Calculated properties

Q: What does DFT (r2SCAN) give for ScTh3P2O3N in P21/m?
A: The bulk modulus B is 140 GPa.

Q: What does DFT (r2SCAN) give for alpha-zirconium in P6_3/mmc?
A: The bulk modulus B is 95 GPa.
In the lab, it shows a bulk modulus of 92 GPa (hcp (alpha), 300 K, XRD P-V-T data).

Task: estimate the r2SCAN+rVV10 result for Re(NH3)2O(OH)2·2H2O in P-1.
Answer: bulk modulus B 40 GPa

Q: What does DFT (r2SCAN) give for Cu20Zn3Be7O40 in P3m1?
A: The bulk modulus B is 193 GPa.